Relaxed structures from a DFT study of Ir on Be's site in BeO (P63mc)

They can include metastable forms and reference structures, such as a clean host or a free molecule. Learned potentials proposed many of the starting structures, and made any amorphous part.

A periodic cell (Be111IrO112, charge -3), relaxed in r2SCAN:
224
Lattice="-1.3454 11.6517 -4.3705 -9.4179 6.991 4.3705 9.4179 -2.3303 8.741" pbc="T T T"
O -1.35 8.527 -2.714
O -2.708 10.857 -2.674
O -4.088 13.205 -2.714
O 0.054 10.749 -2.617
Be -1.331 10.097 -2.161
Be -2.764 12.419 -2.112
O -0.058 3.489 -0.7
O -1.398 5.523 -0.531
O -2.705 7.79 -0.53
O 0.001 7.786 -0.526
O -4.055 10.085 -0.526
O -1.357 10.093 -0.501
O 1.375 10.081 -0.498
O -5.398 12.425 -0.532
O -6.71 14.73 -0.531
O -2.766 12.382 -0.434
Be -1.356 3.924 -0.014
Be -2.71 6.245 0.007
Be 0.014 6.207 -0.011
Be -4.048 8.547 0.009
Be -1.345 8.549 0.006
Be 1.357 8.541 0.007
Be -5.382 10.878 -0.002
Be -2.707 10.857 0.031
Be 0.009 10.886 -0.013
Be 2.701 10.868 0.013
Be -6.73 13.197 0.009
Be -4.055 13.2 0.029
Be -8.057 15.531 0.011
Be -5.378 15.531 -0.003
Ir 0.322 1.384 0.189
O -6.673 8.593 1.536
O -5.395 6.219 1.648
O -8.046 10.886 1.605
O -5.362 10.889 1.642
O -1.352 13.202 1.649
O -4.046 3.889 1.654
O -1.369 3.933 1.657
O 1.356 3.907 1.71
O -2.709 6.236 1.66
O 0 6.224 1.658
O 2.706 6.227 1.665
O -1.341 8.543 1.66
O 1.351 8.543 1.662
O -4.03 8.551 1.653
O 4.045 8.552 1.659
O -2.691 10.861 1.679
O -0.001 10.865 1.665
O 2.685 10.877 1.661
O -9.421 13.196 1.655
O -6.717 13.196 1.656
O -4.046 13.214 1.675
O -8.049 15.492 1.669
O -5.376 15.529 1.653
Be 1.33 0.785 1.976
O -0.192 1.661 2.135
Be -2.683 3.106 2.181
Be 2.701 3.091 2.213
Be -4.052 5.446 2.195
Be 1.356 5.443 2.181
Be 4.043 5.436 2.186
Be -1.358 5.458 2.182
Be -5.402 7.777 2.229
Be -2.698 7.779 2.196
Be 0.004 7.766 2.182
Be 2.703 7.772 2.191
Be -6.719 10.098 2.168
Be -4.039 10.094 2.199
Be -1.342 10.097 2.19
Be 1.342 10.101 2.185
Be 4.038 10.109 2.2
Be -8.07 12.413 2.227
Be -5.382 12.425 2.2
Be -2.687 12.429 2.175
Be -0.006 12.431 2.162
Be -6.718 14.74 2.196
Be -9.412 14.754 2.191
Be -4.041 14.76 2.195
Be -8.042 17.054 2.209
Be -0.028 3.171 2.259
O -7.642 7.518 3.433
O 6.391 9.953 3.686
O -2.683 3.101 3.844
O 5.385 3.102 3.838
O -6.658 5.351 3.844
O -4.009 5.421 3.838
O 4.034 5.424 3.839
O -1.345 5.457 3.841
O 1.355 5.461 3.848
O -5.272 7.746 3.844
O 5.352 7.713 3.842
O -2.658 7.776 3.841
O 0.007 7.775 3.836
O 2.687 7.771 3.838
O -6.675 10.128 3.796
O -4.022 10.103 3.845
O -1.344 10.101 3.843
O 1.322 10.102 3.837
O 3.949 10.106 3.839
O -5.366 12.436 3.845
O -2.689 12.427 3.835
O -0.003 12.43 3.83
O -8.041 12.5 3.845
O -6.703 14.769 3.849
O -4.035 14.758 3.837
O 1.368 0.761 3.9
O 4.069 0.76 3.871
O 2.695 3.114 3.87
O 0.002 3.192 3.938
Be 0.001 1.549 4.289
Be 2.684 1.534 4.357
Be 5.388 1.549 4.378
Be -1.351 3.903 4.392
Be 1.355 3.903 4.393
Be 4.036 3.877 4.371
Be -5.393 6.218 4.363
Be -2.692 6.222 4.365
Be 0.004 6.22 4.364
Be 2.699 6.22 4.364
Be 5.384 6.211 4.368
Be -8.209 6.368 4.438
Be -4.03 8.536 4.379
Be -1.336 8.548 4.369
Be 4.053 8.549 4.358
Be -6.923 8.587 4.438
Be 1.349 8.551 4.362
Be 6.796 8.616 4.389
Be -8.115 10.665 4.419
Be -5.384 10.871 4.371
Be -2.694 10.876 4.37
Be -0.008 10.882 4.367
Be 2.663 10.88 4.373
Be 5.357 10.869 4.359
Be -6.727 13.204 4.376
Be -4.033 13.206 4.375
Be -1.347 13.203 4.36
Be -5.37 15.539 4.381
O 6.697 -0.752 5.976
O 2.696 1.553 6.03
O 5.374 1.564 6.027
O -1.359 3.895 6.035
O 1.358 3.893 6.038
O 4.041 3.883 6.018
O 6.717 3.888 6.018
O -5.356 6.197 6.038
O -2.682 6.217 6.019
O 0.004 6.218 6.014
O 2.697 6.218 6.014
O 5.379 6.205 6.021
O -3.99 8.546 6.033
O -1.329 8.55 6.017
O 4.035 8.547 6.016
O 1.347 8.55 6.009
O -5.367 10.886 6.03
O -2.687 10.874 6.021
O -0.004 10.875 6.017
O 2.668 10.877 6.024
O -4.029 13.202 6.022
O -1.347 13.184 6.006
O 1.343 13.194 6.017
O -2.686 15.511 5.976
O -6.588 8.557 6.127
Be 6.729 0.781 6.548
Be -0.005 3.097 6.527
Be 2.7 3.1 6.548
Be 1.351 5.441 6.55
Be 4.045 5.432 6.546
Be 0.007 7.773 6.547
Be 2.698 7.778 6.535
Be -1.339 14.755 6.537
Be 4.033 0.78 6.558
Be 5.381 3.11 6.561
Be 8.067 3.108 6.568
Be -4.032 5.432 6.552
Be -1.346 5.441 6.553
Be 6.727 5.44 6.557
Be -5.337 7.754 6.579
Be -2.676 7.771 6.55
Be 5.382 7.76 6.555
Be -4.035 10.092 6.554
Be -1.345 10.104 6.553
Be 1.337 10.105 6.555
Be 4.017 10.103 6.552
Be -2.687 12.428 6.557
Be 0.002 12.432 6.561
Be 2.684 12.432 6.564
Be -4.018 14.763 6.581
O 4.025 0.783 8.211
O 6.703 0.793 8.196
O -0.011 3.094 8.166
O 2.699 3.099 8.184
O 5.368 3.118 8.211
O -4.025 5.431 8.204
O -1.346 5.439 8.188
O 1.347 5.442 8.181
O 4.042 5.43 8.181
O -2.684 7.77 8.189
O 0.002 7.777 8.182
O 2.694 7.784 8.165
O -1.346 10.102 8.195
O 1.339 10.099 8.198
O -2.691 12.411 8.205
O 0.004 12.41 8.21
O -1.355 14.709 8.17
Be 2.686 1.558 8.744
Be 5.378 1.558 8.743
Be -1.34 3.878 8.728
Be 1.34 3.857 8.688
Be 4.024 3.887 8.749
Be -2.693 6.22 8.73
Be -0.007 6.223 8.724
Be 2.713 6.234 8.692
Be 1.353 8.548 8.73
Be -1.351 8.55 8.727
Be -2.691 10.874 8.742
Be -1.338 13.209 8.739
Be 0 10.873 8.75
O 1.33 3.815 10.275
O -0.012 6.224 10.336
O -1.382 8.566 10.339
Be 1.391 5.413 10.749
Be -1.373 5.427 10.916
Be -0.005 7.806 10.909
Be 2.671 3.118 10.968

A periodic cell (Be111IrO112, charge -2, atomic moments summing to 0.9 μB), relaxed in r2SCAN with forces of up to 0.16 eV/Å left:
224
Lattice="-1.3454 11.6517 -4.3705 -9.4179 6.991 4.3705 9.4179 -2.3303 8.741" pbc="T T T"
O -1.345 8.532 -2.72
O -2.766 10.763 -2.737
O 0.066 10.784 -2.735
O -4.066 13.185 -2.697
Be -1.347 10.114 -2.194
Be -2.826 12.255 -2.095
O -0.015 3.444 -0.785
O -1.377 5.511 -0.545
O -2.702 7.79 -0.536
O 0.005 7.791 -0.537
O -4.067 10.066 -0.528
O -1.347 10.113 -0.528
O 1.375 10.075 -0.529
O -5.425 12.42 -0.528
O -6.718 14.749 -0.539
O -2.851 12.352 -0.415
Be -1.35 3.917 -0.041
Be -2.7 6.242 -0.001
Be 0.01 6.23 -0.009
Be -4.054 8.538 0.006
Be 1.363 8.543 0.001
Be -1.346 8.56 -0.007
Be -2.722 10.846 0.046
Be -5.392 10.869 0.001
Be 0.029 10.855 0.037
Be -6.74 13.2 0.002
Be -4.083 13.199 0.043
Be -8.061 15.523 -0.005
Ir -0.007 1.889 0.535
O -4.037 3.885 1.649
O -6.72 8.553 1.626
O 4.055 8.569 1.649
O -8.039 10.894 1.587
O -5.376 10.879 1.65
O -9.419 13.202 1.645
O -8.052 15.503 1.648
O -5.373 15.535 1.643
O -1.39 4.004 1.655
O 1.481 4.08 1.707
O -5.386 6.215 1.652
O -2.71 6.254 1.653
O 0.008 6.261 1.655
O 2.736 6.284 1.659
O -4.046 8.549 1.656
O -1.348 8.555 1.651
O 1.357 8.559 1.656
O -2.696 10.851 1.682
O 0.003 10.855 1.678
O 2.693 10.881 1.653
O -6.724 13.205 1.65
O -4.059 13.214 1.681
O -1.345 13.196 1.68
Be 0.101 3.339 2.096
Be -2.667 3.107 2.18
Be 2.704 3.118 2.195
Be -4.036 5.442 2.181
Be 4.045 5.443 2.181
Be -1.357 5.501 2.188
Be 1.394 5.547 2.211
Be -5.393 7.773 2.2
Be -2.701 7.788 2.187
Be 0.003 7.794 2.182
Be 2.717 7.805 2.19
Be -6.73 10.1 2.178
Be -4.043 10.099 2.199
Be -1.347 10.1 2.197
Be 1.351 10.108 2.195
Be 4.05 10.115 2.197
Be -8.068 12.426 2.2
Be -5.385 12.428 2.198
Be -2.669 12.441 2.156
Be -0.021 12.441 2.157
Be -6.712 14.748 2.186
Be -9.415 14.756 2.183
Be -4.029 14.758 2.181
Be -8.04 17.046 2.182
Be 1.455 0.647 2.26
O -0.027 1.009 2.309
O 6.472 9.905 3.692
O 4.085 0.769 3.849
O -2.687 3.101 3.836
O 0.02 3.139 3.769
O 5.39 3.105 3.835
O -6.697 5.395 3.825
O -4.024 5.435 3.831
O 4.025 5.417 3.834
O -1.34 5.457 3.84
O -7.905 7.656 3.754
O 5.334 7.693 3.823
O -5.348 7.768 3.843
O -2.681 7.776 3.838
O 0.001 7.782 3.837
O 2.685 7.776 3.841
O -6.707 10.109 3.821
O -4.033 10.1 3.843
O -1.346 10.1 3.845
O 1.337 10.102 3.843
O 3.984 10.103 3.84
O -5.377 12.431 3.845
O -2.692 12.426 3.839
O 0.005 12.426 3.839
O -8.044 12.489 3.839
O -6.704 14.773 3.835
O -4.032 14.76 3.827
O 1.497 0.713 3.944
Be -0.003 1.48 3.917
O 2.706 3.097 3.852
O 1.351 5.472 3.861
Be -1.327 3.871 4.344
Be 6.69 8.518 4.344
Be 4.053 -0.78 4.374
Be 2.738 1.546 4.413
Be 5.401 1.551 4.371
Be -4.026 3.882 4.362
Be 1.351 3.877 4.357
Be 4.035 3.874 4.371
Be -8.059 6.207 4.357
Be -5.379 6.216 4.363
Be -2.685 6.217 4.367
Be 0.003 6.226 4.374
Be 2.696 6.221 4.377
Be 5.366 6.187 4.365
Be -6.767 8.549 4.394
Be -4.035 8.545 4.371
Be 4.038 8.547 4.361
Be -1.342 8.551 4.37
Be 1.347 8.552 4.37
Be -8.086 10.834 4.4
Be -5.385 10.875 4.372
Be -2.693 10.882 4.366
Be -0.001 10.883 4.365
Be 2.685 10.877 4.372
Be -6.718 13.223 4.376
Be -4.029 13.203 4.363
Be -1.343 13.205 4.351
Be 1.342 13.203 4.365
Be -5.364 15.545 4.37
O 5.382 1.562 6.019
O -1.339 3.88 6.002
O 1.349 3.881 6.01
O 4.033 3.875 6.023
O 6.719 3.889 6.013
O -5.359 6.202 6.021
O -2.682 6.213 6.014
O 0.002 6.217 6.02
O 2.69 6.209 6.024
O 5.358 6.172 6.019
O -4.012 8.546 6.021
O -1.337 8.547 6.017
O 1.342 8.545 6.019
O 4.02 8.534 6.02
O -5.354 10.877 6.023
O -2.684 10.875 6.018
O -0.001 10.877 6.016
O 2.676 10.876 6.022
O -4.027 13.2 6.013
O -1.341 13.196 6.013
O 1.348 13.2 6.016
O -2.684 15.502 5.974
O 2.714 1.559 6.053
O -6.669 8.529 6.063
Be 6.733 0.78 6.536
Be 0.004 3.066 6.52
Be -4.024 5.432 6.548
Be -1.338 5.426 6.543
Be 1.342 5.427 6.548
Be -2.681 7.766 6.544
Be 2.687 7.763 6.549
Be -1.342 10.105 6.545
Be 1.338 10.104 6.549
Be -2.686 12.43 6.549
Be 0.001 12.432 6.55
Be -1.345 14.758 6.544
Be 4.044 0.78 6.567
Be 2.688 3.102 6.558
Be 5.382 3.107 6.557
Be 8.066 3.114 6.551
Be 4.026 5.417 6.559
Be 6.724 5.438 6.553
Be 5.344 7.71 6.552
Be -5.346 7.763 6.566
Be 0.002 7.766 6.552
Be -4.026 10.099 6.553
Be 4.012 10.095 6.559
Be 2.695 12.429 6.552
Be -4.028 14.755 6.554
O 4.036 0.781 8.213
O 6.713 0.789 8.18
O 0.005 3.105 8.19
O 2.689 3.107 8.206
O 5.376 3.115 8.208
O -4.023 5.436 8.195
O -1.341 5.433 8.189
O 1.344 5.433 8.196
O 4.027 5.424 8.206
O -2.682 7.769 8.18
O 0.002 7.768 8.193
O 2.688 7.76 8.188
O -1.346 10.107 8.188
O 1.334 10.105 8.191
O -2.691 12.42 8.202
O 0.002 12.423 8.203
O -1.347 14.741 8.194
Be 6.766 -0.8 8.728
Be 5.388 1.551 8.737
Be -1.335 3.872 8.723
Be 1.339 3.877 8.733
Be 4.029 3.879 8.746
Be -2.685 6.217 8.725
Be -0.001 6.206 8.74
Be 2.686 6.211 8.737
Be -1.352 8.553 8.709
Be 1.356 8.551 8.716
Be -2.689 10.877 8.736
Be -0.003 10.875 8.738
Be -1.345 13.208 8.739
O -2.704 6.235 10.349
O -1.379 8.571 10.32
O 1.345 3.866 10.367
O -0.005 6.214 10.377
Be -0.004 7.804 10.823
Be 2.688 3.104 10.927
Be -1.37 5.412 10.917
Be 1.347 5.432 10.933

A periodic cell (Be51IrO52, charge -5), relaxed in r2SCAN with forces of up to 0.19 eV/Å left:
104
Lattice="6.7271 6.991 0 -2.6908 9.3213 0 4.0363 2.3303 8.741" pbc="T T T"
Be 5.51 10.481 0.026
Be -0.476 11.084 0.057
O 4.029 3.899 1.646
O -1.342 8.559 1.64
O 1.337 8.581 1.648
O 2.696 10.904 1.639
O 1.372 3.972 1.674
O 0.006 6.25 1.655
O 5.358 6.243 1.659
O 2.714 6.271 1.669
O 4.016 8.576 1.681
Be 6.728 9.979 1.685
O -0.016 10.903 1.672
O 5.335 10.946 1.675
O 4.002 13.268 1.658
Be 1.336 10.137 2.133
Be 5.381 12.451 2.137
Be 2.646 3.141 2.175
Be 1.341 5.465 2.161
Be 4.023 5.458 2.177
Be 0 7.788 2.165
Be 2.68 7.813 2.191
Be -1.345 10.105 2.232
Be 4.059 10.131 2.191
Be 2.692 12.448 2.155
Be 4.026 14.805 2.171
Be 5.334 7.78 2.265
O 6.703 8.509 2.336
O 2.664 3.104 3.805
O 4.021 5.428 3.806
O 1.333 5.468 3.808
O -0.01 7.767 3.81
O 2.66 7.796 3.837
O 1.36 10.116 3.788
O 4.041 10.094 3.842
O 2.708 12.423 3.786
O 5.372 12.459 3.815
O 4.032 14.785 3.81
O 5.255 7.71 3.929
O 8.17 7.709 3.905
O 6.714 10.181 4.014
Be 6.715 8.592 4.082
Be 4.02 3.87 4.303
Be 2.697 10.855 4.341
Be 4.046 13.225 4.337
Be 1.307 3.907 4.368
Be 2.663 6.231 4.371
Be 5.354 6.202 4.419
Be 1.325 8.56 4.398
Be 0.016 10.87 4.373
Be 5.398 10.888 4.39
Be 6.722 13.215 4.354
Be 5.392 15.534 4.398
Be 4.001 8.528 4.452
O 4.052 3.777 5.849
O 2.622 6.199 5.923
O 2.695 10.811 5.947
O 4.06 13.215 5.945
O 5.442 6.175 5.992
O 9.416 8.546 5.974
O 1.23 8.61 5.959
O 6.756 8.553 6.044
O 5.348 10.896 6.04
O 8.07 10.921 5.998
O 6.71 13.226 5.985
O 5.374 15.528 6.016
O 4.072 8.527 6.058
Be 2.674 3.11 6.517
Be 8.063 7.787 6.538
Be 1.332 10.081 6.524
Be 6.734 10.105 6.541
Be 2.726 12.39 6.487
Be 8.079 12.463 6.525
Be 4.043 14.75 6.546
Be 6.747 14.788 6.536
Be 5.449 7.773 6.621
Be 4.038 10.074 6.589
Be 5.378 12.442 6.601
Be 4.085 5.286 6.745
Be 3.05 7.482 6.887
O 3.908 6.473 7.792
O 9.101 9.897 8.042
O 3.048 12.172 7.978
O 6.775 5.492 8.157
O 8.07 7.725 8.212
O 5.503 7.971 8.224
O 2.597 8.167 8.222
O 4.102 10.097 8.222
O 6.725 10.172 8.214
O 5.521 12.437 8.174
O 8.058 12.494 8.16
O 6.723 14.804 8.197
O 8.017 17.19 8.181
Ir 4.066 4.077 8.664
Be 5.202 6.003 8.696
Be 4.063 8.57 8.718
Be 6.77 8.626 8.724
Be 9.379 8.563 8.716
Be 2.727 10.863 8.69
Be 5.401 10.945 8.69
Be 8.142 10.93 8.711
Be 6.744 13.239 8.698
Be 5.358 15.537 8.717
Be 8.026 15.648 8.717

A periodic cell (Be51IrO52, charge -4, atomic moments summing to 0.8 μB), relaxed in r2SCAN with forces of up to 0.22 eV/Å left:
104
Lattice="6.7271 6.991 0 -2.6908 9.3213 0 4.0363 2.3303 8.741" pbc="T T T"
Be 5.369 6.212 0.004
Be 4.047 8.527 0.008
Be 2.711 10.85 0.005
Be 1.34 13.175 0.005
Be 4.045 13.212 0.009
Ir 0.09 1.692 0.124
Be 1.273 3.619 0.062
Be 5.471 10.543 0.098
Be -0.376 11 0.089
O 1.394 3.939 1.735
O 4.042 3.866 1.674
O -0.001 6.208 1.682
O 2.699 6.226 1.683
O 5.359 6.198 1.683
O -1.33 8.508 1.655
O 1.334 8.538 1.672
O 4.003 8.539 1.697
O 0.051 10.877 1.712
O 2.709 10.867 1.678
O 5.343 10.922 1.723
O 4.023 13.222 1.674
Be 6.727 9.982 1.875
Be -1.436 10.15 1.884
Be 2.678 3.097 2.226
Be 1.341 5.439 2.197
Be 4.025 5.42 2.189
Be -0.006 7.763 2.192
Be 2.673 7.772 2.196
Be 1.345 10.09 2.184
Be 4.055 10.093 2.223
Be 2.698 12.418 2.186
Be 5.383 12.43 2.197
Be 4.039 14.778 2.188
Be 5.318 7.74 2.29
O 6.669 8.478 2.439
O 4.014 5.399 3.835
O 1.335 5.451 3.844
O 2.65 7.77 3.846
O 1.364 10.076 3.839
O 2.697 12.412 3.831
O 4.039 14.761 3.826
O 2.687 3.089 3.862
O 0 7.745 3.852
O 4.041 10.075 3.866
O 5.377 12.44 3.853
O 5.227 7.683 3.956
O 8.151 7.708 4.024
O 6.72 10.176 4.03
Be 6.749 8.548 4.114
Be 1.318 3.885 4.401
Be 4.022 3.855 4.366
Be 2.661 6.216 4.354
Be 5.375 6.19 4.392
Be 1.327 8.534 4.388
Be 4 8.518 4.443
Be -0.003 10.839 4.399
Be 2.696 10.839 4.364
Be 5.396 10.869 4.421
Be 4.051 13.212 4.362
Be 6.722 13.195 4.39
Be 5.396 15.541 4.409
O 2.642 6.229 5.944
O 4.045 3.865 5.972
O 5.444 6.19 5.976
O 1.328 8.53 6.027
O 2.68 10.809 5.965
O 8.077 10.899 6.033
O 4.068 13.215 5.966
O 6.728 13.198 6.029
O 6.755 17.844 6.029
O 4.018 8.523 6.065
O 6.733 8.532 6.094
O 5.346 10.876 6.072
O 5.401 15.496 6.057
Be 4.044 5.487 6.459
Be 2.744 12.385 6.492
Be 2.666 3.083 6.558
Be 2.69 7.746 6.635
Be 5.412 7.753 6.617
Be 8.061 7.761 6.56
Be 1.341 10.084 6.564
Be 4.031 10.074 6.608
Be 6.723 10.072 6.571
Be 5.376 12.418 6.632
Be 8.081 12.426 6.566
Be 4.051 14.739 6.563
Be 6.73 14.74 6.588
O 4.006 5.976 7.879
O 3.09 12.139 7.952
O 9.118 9.904 8.081
O 6.777 5.442 8.18
O 8.067 7.699 8.236
O 5.428 7.829 8.236
O 2.644 7.884 8.222
O 4.071 10.021 8.235
O 6.698 10.1 8.238
O 5.513 12.392 8.213
O 8.082 12.419 8.201
O 6.74 14.746 8.232
O 8.055 17.09 8.204
Be 4.05 8.495 8.734
Be 6.723 8.539 8.735
Be 2.708 10.853 8.716
Be 5.38 10.885 8.728

A periodic cell (Be51IrO52, charge +3), relaxed in HSE06 with forces of up to 0.40 eV/Å left:
104
Lattice="6.7271 6.991 0 -2.6908 9.3213 0 4.0363 2.3303 8.741" pbc="T T T"
Be 0.011 6.208 0.013
Be 2.686 6.233 0.011
Be 1.329 8.535 0.013
Be 2.702 10.885 0.007
Be 1.352 13.188 0.011
Be 4.021 13.207 0.007
Be 1.472 4.003 0.068
Be 5.332 6.049 0.069
Be -1.308 8.372 0.072
Be 3.864 8.597 0.073
Be 0.171 10.911 0.069
Be 5.262 11.003 0.071
O 1.348 3.888 1.66
O 4.031 3.879 1.686
O 0.001 6.214 1.652
O 2.689 6.222 1.654
O 5.375 6.211 1.661
O -1.345 8.536 1.66
O 1.34 8.544 1.653
O 4.028 8.549 1.661
O 6.725 8.546 1.694
O 0.005 10.87 1.661
O 2.699 10.871 1.65
O 5.378 10.884 1.659
O 4.037 13.211 1.651
Be 2.671 3.093 2.185
Be 1.34 5.462 2.201
Be 4.016 5.459 2.175
Be 5.333 7.749 2.233
Be 0.015 7.756 2.211
Be 2.67 7.769 2.207
Be -1.304 10.062 2.232
Be 1.365 10.081 2.201
Be 4.033 10.102 2.216
Be 6.719 10.154 2.232
Be 2.72 12.411 2.161
Be 5.388 12.448 2.206
Be 4.039 14.75 2.21
O 2.69 3.106 3.848
O 1.341 5.443 3.832
O 4.035 5.438 3.846
O 0.001 7.767 3.843
O 2.688 7.769 3.838
O 5.38 7.767 3.839
O 8.073 7.763 3.838
O 1.346 10.092 3.831
O 4.036 10.096 3.839
O 6.725 10.102 3.838
O 2.693 12.426 3.842
O 5.385 12.431 3.837
O 4.04 14.759 3.834
Be 4.04 3.882 3.992
Be 1.323 3.906 4.354
Be 2.664 6.231 4.352
Be 5.407 6.222 4.354
Be 1.342 8.54 4.374
Be 4.029 8.545 4.376
Be 6.727 8.547 4.375
Be 0.005 10.845 4.353
Be 2.689 10.846 4.35
Be 5.372 10.881 4.374
Be 4.061 13.216 4.351
Be 6.724 13.212 4.374
Be 5.388 15.526 4.376
O 2.677 6.228 6.001
O 5.401 6.225 6
O 4.039 8.537 6.023
O 6.732 8.55 6.021
O 9.409 8.525 6
O 1.339 8.551 6.028
O 2.689 10.856 6.001
O 5.373 10.877 6.022
O 8.053 10.884 5.999
O 4.052 13.21 6.002
O 6.734 13.207 6.027
O 5.379 15.53 6.027
Be 2.578 3.044 6.409
O 4.032 3.886 6.408
Be 4.037 5.566 6.412
Be 2.797 12.365 6.411
Be 8.054 7.745 6.544
Be 2.68 7.793 6.542
Be 5.392 7.79 6.543
Be 1.34 10.087 6.535
Be 4.047 10.078 6.541
Be 6.699 10.099 6.542
Be 5.408 12.424 6.541
Be 8.065 12.438 6.534
Be 4.05 14.759 6.536
Be 6.727 14.759 6.551
O 6.714 5.418 8.223
O 4.041 5.675 8.166
O 8.05 7.736 8.217
O 2.674 7.801 8.208
O 5.397 7.787 8.207
O 9.203 9.977 8.162
O 4.042 10.075 8.205
O 6.7 10.1 8.205
O 2.894 12.316 8.168
O 5.419 12.424 8.208
O 8.101 12.42 8.216
O 6.725 14.759 8.219
O 8.063 17.115 8.217
Ir 4.033 3.882 8.465

A periodic cell (Be51IrO52, charge +2, net moment 1 μB), relaxed in HSE06:
104
Lattice="6.7271 6.991 0 -2.6908 9.3213 0 4.0363 2.3303 8.741" pbc="T T T"
Be 1.46 4.011 0.044
Be 5.318 6.053 0.046
Be 0.016 6.229 0.005
Be 2.695 6.231 0.004
Be -1.329 8.438 0.043
Be 1.323 8.541 0.009
Be 3.897 8.528 0.045
Be 0.111 10.893 0.041
Be 2.717 10.87 0.007
Be 5.345 11.012 0.045
Be 1.35 13.163 0.007
Be 4.027 13.213 0.005
O 2.706 10.866 1.647
O 1.358 3.895 1.662
O 4.037 3.87 1.679
O 0.004 6.218 1.652
O 2.697 6.221 1.655
O 5.374 6.2 1.663
O -1.351 8.54 1.655
O 1.34 8.544 1.653
O 4.031 8.54 1.653
O 6.708 8.555 1.719
O 0.002 10.87 1.656
O 5.389 10.888 1.654
O 4.038 13.206 1.653
Be 2.678 3.093 2.179
Be 4.024 5.447 2.176
Be 1.347 5.458 2.197
Be 5.343 7.746 2.227
Be 0.006 7.763 2.201
Be 2.676 7.768 2.201
Be -1.323 10.074 2.214
Be 1.359 10.085 2.192
Be 4.043 10.097 2.199
Be 6.729 10.144 2.226
Be 2.716 12.412 2.165
Be 5.39 12.448 2.201
Be 4.037 14.75 2.201
O 2.692 3.104 3.847
O 1.346 5.443 3.835
O 4.036 5.431 3.848
O 0.002 7.765 3.84
O 2.691 7.77 3.836
O 5.377 7.766 3.841
O 8.071 7.761 3.833
O 1.349 10.092 3.827
O 4.038 10.098 3.834
O 6.727 10.106 3.841
O 2.688 12.427 3.845
O 5.384 12.432 3.839
O 4.041 14.755 3.833
Be 4.035 3.881 4.069
Be 1.329 3.9 4.361
Be 2.674 6.229 4.359
Be 5.407 6.221 4.359
Be 1.343 8.541 4.37
Be 4.033 8.547 4.375
Be 6.729 8.547 4.372
Be 0.003 10.844 4.353
Be 2.689 10.853 4.358
Be 5.374 10.88 4.374
Be 4.054 13.213 4.361
Be 6.729 13.209 4.375
Be 5.387 15.525 4.373
O 2.687 6.237 6.004
O 5.412 6.234 5.993
O 1.342 8.549 6.02
O 4.04 8.547 6.023
O 9.407 8.508 5.989
O 6.737 8.551 6.017
O 2.682 10.868 6.007
O 5.369 10.879 6.02
O 8.051 10.878 6.002
O 4.043 13.205 6.01
O 6.742 13.199 6.031
O 5.384 15.517 6.021
O 3.999 3.901 6.398
Be 4.054 5.589 6.473
Be 8.056 7.731 6.548
Be 2.682 7.8 6.545
Be 5.399 7.798 6.548
Be 9.288 10.007 6.469
Be 1.337 10.087 6.542
Be 4.039 10.09 6.548
Be 6.698 10.1 6.543
Be 2.771 12.38 6.483
Be 5.404 12.425 6.548
Be 8.086 12.428 6.537
Be 4.048 14.756 6.546
Be 6.734 14.751 6.553
O 9.131 9.85 8.149
O 6.726 5.419 8.216
O 4.118 5.795 8.152
O 8.035 7.688 8.213
O 2.676 7.824 8.204
O 5.415 7.828 8.205
O 4.032 10.093 8.204
O 6.676 10.105 8.201
O 2.86 12.336 8.182
O 5.422 12.427 8.21
O 8.16 12.388 8.215
O 6.74 14.74 8.216
O 8.057 17.097 8.21
Ir 3.927 3.937 8.469

A periodic cell (Be51IrO52, charge +1, net moment 2 μB), relaxed in HSE06:
104
Lattice="6.7271 6.991 0 -2.6908 9.3213 0 4.0363 2.3303 8.741" pbc="T T T"
Be 1.404 3.98 0.022
Be 5.307 6.117 0.023
Be 0.011 6.206 0.001
Be 2.691 6.231 0.003
Be -1.292 8.445 0.021
Be 1.33 8.538 0.002
Be 3.92 8.549 0.022
Be 0.121 10.861 0.024
Be 2.724 10.881 0.004
Be 5.332 10.987 0.023
Be 1.334 13.172 0.002
Be 4.014 13.231 0.004
O 1.353 3.889 1.659
O 4.032 3.875 1.667
O 0.001 6.212 1.652
O 2.694 6.218 1.659
O 5.368 6.206 1.66
O -1.345 8.535 1.653
O 1.34 8.546 1.652
O 4.025 8.549 1.654
O 6.725 8.543 1.74
O 0.01 10.872 1.66
O 2.701 10.879 1.657
O 5.379 10.888 1.655
O 4.028 13.212 1.657
Be 2.686 3.099 2.183
Be 1.344 5.449 2.191
Be 4.024 5.437 2.184
Be 0.006 7.761 2.194
Be 2.68 7.77 2.193
Be 5.348 7.755 2.21
Be -1.319 10.076 2.21
Be 1.358 10.09 2.191
Be 4.039 10.101 2.193
Be 6.724 10.133 2.209
Be 2.698 12.424 2.178
Be 5.383 12.441 2.192
Be 4.034 14.758 2.19
O 1.344 5.441 3.831
O 0 7.766 3.836
O 2.689 7.77 3.834
O 5.376 7.766 3.838
O 8.075 7.763 3.838
O 1.347 10.094 3.83
O 4.04 10.096 3.834
O 6.725 10.104 3.837
O 5.382 12.431 3.833
O 4.037 14.761 3.83
O 2.694 3.108 3.858
O 4.034 5.426 3.86
O 2.684 12.431 3.857
Be 4.035 3.88 4.216
Be 1.328 3.899 4.364
Be 2.673 6.227 4.362
Be 5.398 6.221 4.364
Be 1.341 8.543 4.369
Be 4.033 8.543 4.372
Be 6.727 8.547 4.372
Be 0.002 10.853 4.364
Be 2.692 10.853 4.36
Be 5.376 10.88 4.371
Be 4.053 13.215 4.36
Be 6.727 13.209 4.368
Be 5.384 15.529 4.371
O 2.676 6.236 5.998
O 5.403 6.228 5.999
O 4.038 8.536 6.018
O 9.406 8.521 5.998
O 1.336 8.552 6.017
O 6.732 8.552 6.018
O 2.692 10.849 5.998
O 5.371 10.878 6.018
O 8.048 10.888 5.998
O 4.061 13.209 5.997
O 6.737 13.209 6.016
O 5.379 15.524 6.017
O 4.034 3.882 6.345
Be 4.037 5.581 6.521
Be 9.29 10.027 6.52
Be 1.337 10.096 6.548
Be 2.814 12.355 6.518
Be 8.074 12.438 6.548
Be 4.042 14.753 6.548
Be 8.056 7.74 6.553
Be 2.674 7.795 6.553
Be 5.396 7.787 6.553
Be 4.045 10.075 6.553
Be 6.701 10.103 6.552
Be 5.412 12.429 6.553
Be 6.726 14.759 6.553
O 4.038 5.826 8.144
O 9.077 9.905 8.144
O 3.027 12.235 8.143
O 6.713 5.41 8.208
O 8.031 7.698 8.209
O 2.65 7.837 8.206
O 5.418 7.813 8.205
O 4.057 10.044 8.203
O 6.667 10.105 8.203
O 5.461 12.429 8.207
O 8.103 12.429 8.205
O 6.726 14.759 8.211
O 8.055 17.117 8.206
Ir 4.034 3.885 8.479
